DFT results

1. gallium sesquioxide [R3m]: DFT-PBEsol (remark: without LO-TO splitting) highest optical phonon frequency at Γ 700 cm^-1 [experiment: Ga2O3 (β, C2/m): highest zone-centre phonon = 763 cm⁻¹ (298 K, Ag(10), highest Raman-active mode)]
2. Hf2TiSe6 [R-3], (0001) plane strained biaxially by -3%: r²SCAN+D3(BJ) (remark: without LO-TO splitting) highest optical phonon frequency at Γ 271 cm^-1
3. NbRhCo4 [F-43m]: DFT-PBEsol (remark: without LO-TO splitting) highest optical phonon frequency at Γ 382 cm^-1
4. VNi8 [I4/mmm]: DFT (r2SCAN) (remark: without LO-TO splitting) highest optical phonon frequency at Γ 285 cm^-1
5. PbHg3ZnS5 [R3m], with the lattice vectors of CdHg3ZnS5: MACE-MPA-0 (machine-learned potential) (remark: without LO-TO splitting) highest optical phonon frequency at Γ 319 cm^-1
6. ceria (CeO2) [Fm-3m], +0.5% biaxial strain in the (111) plane: hybrid DFT (HSE06) (remark: without LO-TO splitting) highest optical phonon frequency at Γ 449 cm^-1 [experiment: unstrained CeO2 (cubic fluorite, Fm-3m): highest zone-centre phonon = 464 cm⁻¹ (ceramic, 300 K, Raman scattering)]
7. ZnCd3SSe2Te [Cm], uniaxial ε_[010] = +3%, ε⊥ = 0: DFT-PBEsol (remark: without LO-TO splitting) highest optical phonon frequency at Γ 256 cm^-1
8. MgTlBiCl6 [P312]: hybrid DFT (HSE06) (remark: without LO-TO splitting) highest optical phonon frequency at Γ 266 cm^-1